Simulation summary

SiCl3I adsorbed on Si-terminated CoSi2(111) / rev-vdW-DF2 (remark: this method missed its lab check) / adsorption energy ΔE_ads (exothermic negative) -0.49 eV / formation energy ΔEf with respect to gaseous HCl, SiH4, HI and H2 -3.48 eV
tetragonal YRh2Si2 (I4/mmm) / r2SCAN / lattice parameter a 4.0409 angstrom / unit-cell parameter c 9.9516 angstrom [experiment: a = 4.018, c = 9.897 Å (powder, X-ray diffraction)]
gas-phase dissociative electron attachment e⁻ + In(dmp) → In⁻ + dmp, dmp: 3-dimethylaminopropyl / PBE0-D3(BJ)//ωB97X-D3(BJ) (remark: not checked against measurements; an atom's spin-orbit lowering may be too small) / thermochemical onset at 0 K 2.00 eV
metathesis reaction CoCl2 + BH3 → CoHCl + BH2Cl in the gas phase / collision-limit rate theory on CCSD(T)//ωB97X-D3(BJ) (remark: not checked against measurements; no saddle was found, and the real rate may be far lower) / log10 of an upper limit on the rate constant (cm³ molecule⁻¹ s⁻¹) at 100 °C in the high-pressure limit -16.6 / log10 of an upper limit on the rate constant (cm³ molecule⁻¹ s⁻¹) at 200 °C in the high-pressure limit -14.8 / log10 of an upper limit on the rate constant (cm³ molecule⁻¹ s⁻¹) at 300 °C in the high-pressure limit -13.5 / log10 of an upper limit on the rate constant (cm³ molecule⁻¹ s⁻¹) at 400 °C in the high-pressure limit -12.6
wurtzite Al0.75Sc0.25N with Ga on 16.7% of the cation sites, (0001) film at -1% biaxial strain, one quasi-random Al28Sc12Ga8N48 cell, uniform polarization reversal through the layered hexagonal structure / PBEsol (remark: the same calculation in r2SCAN+rVV10 missed its lab check; real films switch at far lower fields) / Ec,int from the path's maximum slope, forward direction 29.8 MV/cm / backward-switching intrinsic Ec, from the steepest gradient of the energy–polarization path 29.7 MV/cm
AlN(0001), with NH2 on three in four of the top Al atoms and NH3 on the rest, carrying the product of N-H* + Mo(NtBu)2(NMe2)2 → N-Mo(NtBu)2(NMe2)* + HNMe2, H2 adsorbed, 1.00 nm² cell / rev-vdW-DF2//r²SCAN+rVV10 (remark: not checked against measurements; the polar slab has an unscreened field; the precursor's own reaction is doubtful) / adsorption energy for molecular (undissociated) adsorption, negative if favorable -0.09 eV
interstitial B at the coincidence interface of Si-terminated NiSi2(111) with Ti-terminated TiN(111), solute coverage 1 atom per 0.88 nm², 7:12 coincidence cell, 10.9° rotation, TiN strained -2.8% and -2.8% / r2SCAN (remark: not checked against measurements; an idealized interface, with no sites tried inside the TiN; the conductor would break within itself first; a host atom has crossed to the other face) / free-surface segregation energy (interstitial, bulk NiSi2 reference, solute on the TiN fracture face, negative = binding) -3.76 eV
non-crystalline In–Ga–Zn oxide with [In]:[Ga]:[Zn] = 2:1:1, O atom (bonded to 1 In, 1 Ga and 2 Zn; 2.74 Å from the defect) at interstitial H (charge -1; as H on metal; nearest metals Zn at 1.6 Å, Ga at 1.8 Å, In at 3.0 Å, In at 3.2 Å and Zn at 3.3 Å) / r2SCAN (remark: such values missed their lab check; a learned potential made the glass; usually not the lowest form at this charge) / ¹⁷O quadrupole coupling C_Q (eQV_zz/h) 2.52 MHz / ηQ 0.79
first intermediate in the aqueous cleavage of the Al-O bond of Al(OH)F(H2O)-OAl(OH)2(H2O) (a cluster model of Al2O3) by H2O2 (keeping its O-O bond), 3 further explicit waters, etchant at 1 mol/L, a path on which the metal first binds the new group; at this point: with the bond whole and a new group other than water on the metal / ωB97M-V/SMD//B3LYP-D4 / Wiberg bond index of the Al–O bond to the leaving group 0.36 / IAO-derived charge of the aluminum center 1.48 e / IAO charge on the leaving O -0.90 e
initially bare TiN(100), after replacing 5.6 N per nm² by 2 O each, 0.71 nm² cell / r²SCAN+rVV10 (remark: a rebuilt layer, which a real surface needn't reach) / E_vac − EF 4.39 eV / ΔΦ relative to the unmodified surface 1.59 eV
hexagonal gallium(III) nitride, Cr_Ga center, 1 × 10^20 defects per cm^3, each with charge +1 and 2 unpaired electrons, no scattering by free carriers, mean over crystal directions / PBEsol (partly with r²SCAN force constants) + T-matrix and Boltzmann transport (remark: the same calculation in r2SCAN missed its lab check on dopants that give free carriers; the defect's scattering is probably a little low; leaves out scattering by the defect's spin or reorientation; the change in the bonds probably reaches beyond the atoms calculated; from a small supercell, whose images affect the defect strongly) / κL (300 K, boundary MFP 20 nm) 18.7 W/mK / κL (300 K, boundary MFP 100 nm) 48.0 W/mK / κL (300 K, boundary MFP 1000 nm) 104 W/mK
silicon-I, V_Si center, lowest-energy structure taken separately for each charge / DD-r²SCAN / Ω_rel for q = +2 with EF at the valence-band maximum -3.7 Å3 / Ω_rel for q = +2 with EF at the conduction-band minimum -9.1 Å3 / strain derivative of the defect formation energy, dE_f/dε, for biaxial tension in the (001) plane, q = +2, EF at the VBM 29 meV/% / formation energy change per unit tensile strain under [110] uniaxial stress, q = +2, EF at the valence band maximum 13 meV/%
α-cristobalite SiO2(101) surface with 4.9 single silanol groups per nm², gain peak (mostly the symmetric C-H stretch of CH3 bonded to N; the lower in wavenumber of 2 such) in the infrared difference spectrum (after less before, reacting groups only, field normal to the surface, 20 cm-1 line width) of the step O-H* + SiMe2(NMe2)2 → O-SiMe(NMe2)2* + CH4, A_cell = 1.6 nm² / r²SCAN+rVV10 (remark: such values missed their lab check in r2SCAN+rVV10; the product may have lower forms) / harmonic vibrational wavenumber ν̃ 2949 cm-1
T-phase (P42/nmc) HfO2 (112) film with 8 layers of metal ions and vacuum on both sides, indices referred to a 3.6 × 3.6 × 5.2 Å cell, 1 O adsorbed as peroxide per 36 Å² surface cell on each side / r²SCAN+rVV10 (remark: not checked against measurements) / mean cation–O bond length for 2-coordinate O on the lower-vacuum-level side 2.02 angstrom / average Bader charge of O bonded to 2 cations at the surface with the lower vacuum level -1.25 e / mean cation–O bond length for 3-coordinate O on the lower-vacuum-level side 2.09 angstrom / average Bader charge of O bonded to 3 cations at the surface with the lower vacuum level -1.30 e / mean bond length of peroxide O bound to 2 cations (at the face with the lower vacuum level) 2.20 Å / mean Bader charge of peroxide O bound to 2 cations (at the face with the lower vacuum level) -0.68 e
elementary step TaI* + H* → Ta* + HI* on Al3Ta(110) with Al termination / optB88-vdW//rev-vdW-DF2 (remark: this method puts whole depositions too far uphill) / surface reaction energy ΔE, each adsorbate in its own cell 2.08 eV
N adsorbed on clean NiAl(110), coverage 1.1 nm⁻², reaction NH3(g) → N(surface) + 3/2 H2(g), A = 0.92 nm² per surface cell / RPBE//r²SCAN+rVV10 (remark: r2SCAN+rVV10 missed its lab check) / mean energy of reaction for building up this coverage from zero 1.01 eV
bare Cu(111), reaction [C2H3O2]* + HfCl4 → Cl* + [C2H3O2]HfCl3* at a full inhibitor layer of acetic acid (bound by AcOH → C2H3O2* + ½ H2; 6.7 per nm²), less one molecule per cell,, 1.48 nm² cell, gas at 10 Pa / transition-state theory on optB88-vdW//r²SCAN+rVV10 (remark: not checked against measurements; a higher saddle may lie on the way; from a constrained structure, not a true saddle; with estimated vibrations) / Arrhenius activation energy referenced to the adsorbed state at 250 °C 0.58 eV / log10 of the forward rate constant from the adsorbed state (s⁻¹) at 250 °C 7.6 / decadic logarithm of the reverse reaction rate constant, k in s⁻¹, at 250 °C 11.1 / log10 of the forward rate per site in s⁻¹ at 250 °C, ignoring the reverse reaction 4.1
aqueous cleavage of the Si-N bond of Si(NH2)3-NH2 (a cluster model of silicon nitride) by acetic acid, associative attack at 1 molar etchant, with 3 more water molecules included explicitly / ωB97M-V/C-PCM//B3LYP-D4 (remark: this method missed its lab check; the change with temperature is unreliable; ωB97M-V's Si-N barriers are far below those from measured etch rates) / log10 of the reaction rate per bond in 1/s from the Eyring equation at 80 °C with 1 M etchant 6.1
substitutional Rh at a site 4.4 Å below the Mo(110) surface / RPBE on rescaled rev-vdW-DF2 geometries (remark: the same calculation in rev-vdW-DF2 missed its lab check on pure metals) / E_sub (Rh replacing Mo, solid Rh and Mo as references) 0.53 eV
Ce-doped InGaZnO4 (R3m, 25% of In sites substituted, 3.1×10²¹ cm⁻³), host crystal with unmixed Ga and Zn layers at its undoped r2SCAN lattice constants, regularly spaced neutral dopants, without spin-orbit effects / r2SCAN (remark: not checked against measurements; one dopant per cell can't show mixed charge states; dopant states pin the Fermi level, so the carrier count is an estimate) / number of conduction-band electrons per donor 0.21
an extra Na atom in organosilicate glass (SiCOH) with two methyl groups to three Si, charge 0, mean over cells' lowest sites / DD-PBE0 on r²SCAN geometries (remark: not checked against measurements; the glass is a bond-switching model; charge or spin leaves the guest in some cells) / E_sol (ref. free Na atom) 0.32 eV
AlMe2(OiPr) adsorbed on bare α-Al2O3(0001), coverage 0.73 per nm², reacted: split into AlC4H10O (on Al and O) and CH3 (on Al), 1 Al-C bond opened / HSE06-D3//r²SCAN+rVV10 (remark: not checked against measurements; counts from the monomer, though the vapour can be largely dimers; other products may be lower) / E_ads for reactive adsorption from the gas phase (negative if exothermic) -5.26 eV
single Ir adatom on Ir(111) with the in-plane lattice expanded by 1.5% in both directions / r²SCAN+rVV10 (remark: this method missed its lab check on metal adatoms; the program warned about an electronic state) / E_ads (vs. isolated atom, negative = bound) -5.673 eV
an extra H atom in amorphous TaN, in one cell, at the highest saddle of the easiest endless path, with nearby atoms Ta 1.73, Ta 1.80, N 1.88 Å away / r2SCAN (remark: a learned potential made the glass) / net Bader charge of the hydrogen atom -0.57 e / H partial volume (approx.) 4.2 Å3 / maximum atomic displacement in the host (occurring for N) 0.27 angstrom
the gas-phase abstraction Ni(EtCp)2 + H → Ni(cyclo[C(CH2CH2)CHCHCHCH])(EtCp) + H2 / PW6B95-D3(BJ)//ωB97X-D3(BJ) (remark: the same calculation in ωB97M-V missed its lab check on transition metals' reaction enthalpies) / ΔH of reaction at 298 K -11.9 kJ/mol
orthorhombic HfZrO4 (HZO) (Cmmm), Na_Zr center, dopant-favourable growth limit, (Δμ_Na, Δμ_Zr) = (-2.29, -9.04) eV with respect to the elements / r²SCAN with HSE06 band edges (remark: the host itself is unstable; the chemical potentials are unsure; not checked against measurements) / formation energy at the VBM for charge state -1 6.80 eV / formation energy at the VBM for charge state -3 8.35 eV / midgap formation energy 0.41 eV
a free-standing (100) film of 8 cation layers cut from rock salt (Fm-3m) MgO, 2×2 cell, with 1 NH3 taken up on each face per 35 Å² cell / r²SCAN+rVV10 (remark: not checked against measurements) / bulk-referenced out-of-plane strain between cation planes 1 and 2 (labeled from the surface, two-face average) -0.7 % / bulk-referenced out-of-plane strain between cation planes 2 and 3 (labeled from the surface, two-face average) 0.3 % / bulk-referenced out-of-plane strain between cation planes 3 and 4 (labeled from the surface, two-face average) 0.1 % / bulk-referenced out-of-plane strain between cation planes 4 and 5 (labeled from the surface, two-face average) 0.1 %
zinc-blende AlAs (F-43m), O on As's site, in its lowest form at each charge / DD-r²SCAN (remark: not checked against measurements) / (+1/0) defect level above the top of the valence band 1.46 eV / pressure coefficient of ε(+1/0) − EV -13 meV/GPa / d[EC − ε(+1/0)]/dP -5 meV/GPa
clean Cu2O(111) slab, reaction Cu* + Hhfac(g) → Cu vacancy holding 1 H + Cu(hfac)(g) at a top Cu atom (originally bonded to 1 O), A = 1.24 nm² per surface cell / r²SCAN+rVV10 (remark: this method missed its lab check on which materials etch; its electronic state is in doubt) / total reaction energy per atom removed 1.52 eV
a free-standing (100) film of 6 cation layers cut from antipolar orthorhombic (Pbca) ZrO2, indexed on a 10.1 × 5.3 × 5.1 Å cell, at +1.5% biaxial strain, bare / r²SCAN+rVV10 (remark: not checked against measurements; the k-mesh can miss a band edge) / EA (bulk band edge, mean of both faces) 3.59 eV
CCN adsorbed on the Al-terminated RuAl(100) surface / RPBE//rev-vdW-DF2 (remark: the same calculation in rev-vdW-DF2 missed its lab check) / formation energy referenced to gas-phase CH4, NH3 and H2 4.41 eV
vapor-phase abstraction reaction of TiBr4 with hydrogen atoms producing TiBr3 and HBr / CCSD(T)//ωB97X-D3(BJ) (remark: the same calculation in ωB97M-V missed its lab check on transition metals' reaction enthalpies) / ΔH of reaction at 298 K -52.5 kJ/mol